Calculated properties

Crystal & Symmetry & Functional & Bulk modulus [GPa] & lab value \\
\hline
PtTe & R-3m & r²SCAN+rVV10 & 68 & - \\
GeSbTe3 & R3m & r²SCAN+D4 & 30 & - \\
Cs5SnAs2P & P21/c & r²SCAN+rVV10 & 18 & - \\
InIrLu2 & Fm-3m & r²SCAN+rVV10 & 114 & - \\
Ag4Mg & I4/m & r2SCAN meta-GGA & 92 & - \\
ordered Ge0.8Si0.2 & P41212 & r2SCAN meta-GGA & 74 & - \\
Cu3Sn2Sb & P63/mmc & r²SCAN+rVV10 & 94 & - \\
Sc2CaBC3 & Cmcm & r2SCAN meta-GGA & 119 & - \\
Al9Sb7Te3 & Cm & r²SCAN+rVV10 & 41 & - \\
WSbI & P63mc & r²SCAN+rVV10 & 44 & - \\
CoGe & P6/mmm & r2SCAN meta-GGA & 178 & - \\
SnK2Si3As6 & C2/c & r2SCAN meta-GGA & 36 & - \\
Li17Mg5Pd7Ge7Te4 & R3m & r²SCAN+rVV10 & 55 & - \\
WMn3B4 & P21/m & r2SCAN meta-GGA & 251 & - \\
PbPd2Dy2 & P4/mbm & r2SCAN meta-GGA & 92 & - \\
GeV2O6 & C2/m & r²SCAN+U & 190 & - \\
Al2MnNiO6 & R3 & r²SCAN+U & 236 & - \\
Mn5FeBi3Sb3 & R3 & r2SCAN meta-GGA & 58 & - \\
Cr4Ta2Si5 & Ibam & DFT (PBEsol) & 234 & - \\
SnPd6Mg3 & P4/mmm & DFT (PBEsol) & 130 & - \\
Al2Fe3Si3O12 & Ia-3d & r²SCAN+U & 180 & bulk modulus = 175 GPa (almandine garnet, 298 K, isothermal, Birch-Murnaghan fit, static compression) \\
caesium fluoride & P63/mmc & r2SCAN meta-GGA & 26 & CsF (Fm-3m): bulk modulus = 25 GPa (295 K, average of room-temperature measurements in Landolt-Börnstein) \\
Ba2Si3O12Te2 & P213 & r2SCAN meta-GGA & 79 & - \\
zeta′-SnAu5 & - & r2SCAN meta-GGA & 130 & - \\